Computed values

compound & symmetry & case & method & remark & result & measured \\
\hline
Cd5Hg2S7 & R3m & - & DFT (PBEsol) & - & volume per atom 25.0 Å³ per atom & - \\
RbMgCuTe$_2$ & I$\bar{4}$m2, no. 119 & - & HSE06 hybrid DFT & - & electron effective mass m* 0.19 m_0 & - \\
Pd3Ni3GeSi5 & P4mm & -3.6% uniaxial strain along [110] & r2SCAN meta-GGA & - & lattice parameter a 3.218 angstrom; lattice parameter c 14.88 angstrom; theoretical density 7.639 g/cm3; average distance from each atom to its closest neighbor 2.357 angstrom; minimum first-shell coordination distance d$_{min}$ of Ni 2.293 angstrom; distance from Ni to its farthest first-shell neighbor 2.866 angstrom & - \\
Ca6Tl2O & Fm-3m & - & HSE06 hybrid DFT & - & computed energy gap 0.00 eV & - \\
hexagonal lanthanum oxide & P$\bar{3}$m1, no. 164 & +4.5% [1$\bar{1}$00]/[0001] shear strain & HSE06 hybrid DFT & doubtful & hole effective mass (harmonic mean over directions) 1.523 m_0 & - \\
B7N3P3As & Imm2 & +0.8% uniaxial strain along [001] & DFT (PBEsol) & - & volume per atom 9.3 Å³ per atom & - \\
LuVNO & P4/mmm, no. 123 & +4.5% (001) biaxial strain & HSE06 hybrid DFT & - & largest single-site spin moment (m$_{max}$) 2.525 Bohr magnetons; energy relative to the unstrained structure 57.26 meV per atom; mean in-plane stress σ$_∥$ (positive = tensile) 15.10 GPa & - \\
LaIrInGa$_4$ & P4/mmm, no. 123 & - & SG4 & - & electronic density of states near the Fermi level (within about 0.2 eV) 0.323 states/eV per atom & - \\
Sr$_2$SI$_2$ & R$\bar{3}$m, no. 166 & - & DFT-LDA & - & electron effective mass m* 0.68 m_0 & - \\
TiPdGe & P-62m & +1% uniaxial strain along [1-100] & r2SCAN meta-GGA & - & electronic density of states near the Fermi level (within about 0.2 eV) 0.439 states/eV per atom; energy relative to the unstrained structure 0.655 meV per atom; uniaxial stress (tension positive) 1.534 GPa & - \\
CrPd$_5$Cu$_2$ & I4/mmm, no. 139 & - & DFT (PBEsol) & not the ground state & bulk modulus B 188 GPa & - \\
Hf$_2$AlN & R$\bar{3}$m, no. 166 & - & MACE-MPA-0 (machine-learned potential) & - & enthalpy of formation -1.06 eV/atom & - \\
Ca$_2$LuRuO$_6$ & C2/m, no. 12 & - & SevenNet-0 (machine-learned potential) & - & shear modulus (VRH average) 57.27 GPa; Hill-averaged Young's modulus 151.8 GPa; Poisson's ratio (Voigt–Reuss–Hill average) 0.326; polycrystalline longitudinal elastic wave velocity v$_l$ 6.175 km/s; transverse acoustic velocity v$_T$ in polycrystalline form 3.139 km/s; Θ$_D$ (elastic) 446.3 K & - \\
C$_4$H$_{11}$NO$_2$ & P2$_1$/c, no. 14 & - & DFT-LDA & - & hole effective mass (harmonic mean over directions) 1.687 m_0 & - \\
CoPSe & P213 & on the lattice of CoPS & r2SCAN meta-GGA & - & shear modulus (VRH average) 152.0 GPa; Hill-averaged Young's modulus 372.4 GPa; C11 490.9 GPa; C12 93.58 GPa; C44 126.9 GPa & - \\
C$_{15}$H$_{10}$O$_2$ & P$\bar{1}$, no. 2 & - & BEEF-vdW & - & volume per atom 10.5 Å³ per atom & volume 9.78 Å³/atom (296 K, diffraction) \\
In$_3$HfRh$_8$ & P3m1, no. 156 & - & BLYP & - & computed energy gap 0.00 eV & - \\
MgPtGa & P$\bar{6}$2m, no. 189 & - & MACE-MPA-0 (machine-learned potential) & - & enthalpy of formation -0.73 eV/atom & - \\
C$_{20}$H$_{28}$Cl$_2$O$_4$ & P2$_1$/c, no. 14 & - & DD-r2SCANH & - & computed energy gap 6.89 eV & - \\
YCo2NiGa4 & R-3m & - & DFT (PBEsol) & - & lowest optical phonon frequency at Γ (imaginary shown as negative) 101.0 1/cm & - \\
LiAuAl$_2$Se$_4$ & I$\bar{4}$2m, no. 121 & - & DFT (PBEsol) & - & shear modulus (VRH average) 17.04 GPa; Hill-averaged Young's modulus 46.18 GPa; C11 69.02 GPa; C12 49.60 GPa; C13 42.64 GPa & - \\
Sr$_2$CoN$_2$O$_8$ & C2/m, no. 12 & - & HSE06 hybrid DFT & - & largest single-site spin moment (m$_{max}$) 2.702 Bohr magnetons & - \\
boron monosulfide (BS) & P$\bar{3}$m1, no. 164 & - & revM11 & - & computed energy gap 7.96 eV & BS (rhombohedral (r-BS), R-3m): optical gap 3.1 eV (powder, absorption onset at 400 nm, p-type, UV-vis absorption) \\
Sr$_2$Pt$_4$Ga$_3$Al & P$\bar{4}$m2, no. 115 & uniaxial strain ∥ [001]: +2% & MGGAC & - & electronic density of states near the Fermi level (within about 0.2 eV) 0.449 states/eV per atom & - \\
AgCd$_2$SbSe$_4$ & Cm, no. 8 & - & M11 & - & computed energy gap 5.60 eV & - \\
Hf$_3$Ga$_3$Al$_2$ & Pmmm, no. 47 & - & DFT (PBEsol) & - & volume per atom 17.4 Å³ per atom & - \\
Li$_7$Mg$_5$Ni$_4$Ag$_2$ & Cm, no. 8 & (001) plane strained biaxially by +1%, remaining dimensions unchanged & DFT (PBEsol) & - & electronic density of states near the Fermi level (within about 0.4 eV) 0.422 states/eV per atom; energy relative to the unstrained structure 1.134 meV per atom; mean in-plane stress σ$_∥$ (positive = tensile) 1.192 GPa & - \\
manganese ditelluride (MnTe$_2$) & R$\bar{3}$m, no. 166 & - & HSE06 hybrid DFT & - & electronic density of states near the Fermi level (within about 0.2 eV) 0.316 states/eV per atom; spin polarisation in the vicinity of the Fermi level 62.42 %; largest single-site spin moment (m$_{max}$) 3.881 Bohr magnetons & MnTe2 (cubic, Pa-3): ordered moment 5 μB (for Mn, 4.2 K) \\
MgZr$_4$N$_5$ & Immm, no. 71 & +1.5% (001) biaxial strain & DFT (PBEsol) & - & volume per atom 11.8 Å³ per atom & - \\
NbCoNiAl & P$\bar{4}$3m, no. 215 & - & DFT-LDA & doubtful & net spin moment 0.22 μB per atom & - \\
TaNbN$_2$ & Pmm2, no. 25 & Pmm2 ordering, 33% unlike pairs & r2SCAN meta-GGA & - & volume per atom 11.4 Å³ per atom & - \\
MgCd2Hg2S5 & R3m & - & DFT (PBEsol) & - & enthalpy of formation -0.60 eV/atom & - \\